Benchmark for C5H6N2OSe (P21/c)

### Volume
| source | value | notes |
|---|---|---|
| r2SCAN+rVV10 | 9.98 Å³/atom | calculated |
| experiment | 10.35 Å³/atom | 120 K, diffraction |